LaZn13 (Fm-3c): calculated and measured properties

Formation energy: calculated: r2SCAN+rVV10 -0.25 eV/atom; r2SCAN -0.248 eV/atom | expt.: -277 kJ/mol, or -0.205 eV per atom (formation enthalpy, give or take 0.023, at 298 K, by solution calorimetry in tin); -277.2 kJ/mol, or -0.2052 eV/atom (formation enthalpy, powder, 298 K, solution calorimetry in liquid tin)